CrAlBr6, sheet by GGA-PBE -> net magnetization 0.38 μB/atom
MoPtSi [P-62m], external pressure of 3 GPa by SevenNet-l3i5 (machine-learned potential) -> volume per atom 15.0 Å³/atom
Al2GaInSb4 [Pmm2] by GGA-PBEsol -> formation enthalpy -0.10 eV atom⁻¹
CSi [P-6m2] by PET-OMat-S (machine-learned potential) -> volume per atom 9.1 Å³/atom [observed: CSi (51-layer polytype, R3m): volume = 10.34 Å³/atom (diffraction)]
CuWMoAl [F-43m] by EAM (force field) -> Voigt–Reuss–Hill shear modulus 45.41 GPa, polycrystalline Young's modulus (Hill) 122.7 GPa, elastic constant C11 175.7 GPa, elastic constant C12 118.0 GPa, elastic constant C44 61.58 GPa, ν (Hill average) 0.351
cubic Cl3CsPb [Pm-3m], (001) plane strained biaxially by -1.6% by GGA-PBE -> strain energy 3.838 meV atom⁻¹, mean in-plane stress σ_∥ (positive = tensile) -0.980 GPa
Cl6MnSn [R3], (0001) plane strained biaxially by +1% by rev-vdW-DF2 -> volume per atom 25.7 Å³/atom
HfS3SeZr, two-dimensional (2D) nanosheet by HSE06 -> valence band maximum below the vacuum level 6.43 eV
Ni3Ag3Sn2 [Pmm2] by MACE-MPA-0 (machine-learned potential) -> Voigt–Reuss–Hill shear modulus 26.26 GPa, polycrystalline Young's modulus (Hill) 72.23 GPa
Fe3Ge6HfMn3 [P2], under uniaxial strain of -2% in the [100] direction by GGA-PBEsol -> calculated E_g 0.00 eV
MgCdHg2Se4 [Pmm2] by HSE06@PBE -> calculated E_g 1.00 eV
face-centered cubic Ti by PET-OMat-S (machine-learned potential) -> volume per atom 17.2 Å³/atom [observed: Ti (P63/mmc): volume = 17.66 Å³/atom (diffraction)]
β′-NbRu, under uniaxial strain of +1.2% in the [110] direction by GGA-PBEsol -> DOS near E_F (about ±0.2 eV) 1.163 states/eV per atom, ⟨v_F⟩ 4.615 10⁵ m/s, longitudinal stress in uniaxial tension (+) or compression (−) 1.990 GPa
NbP [I4_1md] by GGA-PBE -> frequency of the lowest Γ-point optical mode (negative values denote imaginary frequencies) 179.1 1/cm
O3SrZr [P4/mbm] by GGA-PBEsol -> mass density 5.484 g/cm^3, nearest-neighbor distance averaged over all atoms 2.188 Å, lattice constant a 5.740 Å, length of lattice vector c 4.169 Å, ⟨d⟩ from the Zr site to its 6 NNs 2.085 Å [observed: O3SrZr (Pnma): density = 5.45 g/cm³]
BaO6SrTi2 [Fm-3m] by optB88-vdW -> calculated E_g^dir 1.730 eV [observed: BaO6SrTi2 (alloy, Pm-3m): smallest direct gap = 3.96 eV (film, optical transmittance)]